orthorhombic Ni3PdSi4 (space group No. 38) by MACE-MPA-0 (machine-learned potential) -> bulk modulus 166 GPa
rhombohedral Fe2ScAlO6 (space group No. 146) by PET-OMat-S (machine-learned potential) -> bulk modulus 189 GPa
tetragonal GaSc2YN4 (space group No. 139), at the lattice parameters of YSc2InN4 by PBEsol -> bulk modulus 149 GPa
orthorhombic NbTiSi2 (space group No. 47) by LDA -> bulk modulus 163 GPa
CsCl-type ZnLa (space group Pm-3m) by PBEsol -> bulk modulus 53 GPa
orthorhombic Ga3As2Sb (space group No. 44) by PET-OMat-S (machine-learned potential) -> bulk modulus 53 GPa
rock-salt NbN by LDA -> bulk modulus 353 GPa [experiment: bulk modulus = 292 GPa (single crystal, from measured single-crystal elastic constants)]
Ca3GaN3 (space group P4/mmm) by MACE-MPA-0 (machine-learned potential) -> bulk modulus 73 GPa
cubic PbY3C (space group No. 221) by PBE -> bulk modulus 78 GPa
HfZrB2 (space group P4/mmm), on the lattice of HfZrC2 by PBE -> bulk modulus 259 GPa
KClF2 (space group R-3m) by PBEsol -> bulk modulus 23 GPa
monoclinic ordered Mg0.5Zn0.5SnO3 (space group No. 8) by rigid-ion Morse (force field) -> bulk modulus 91 GPa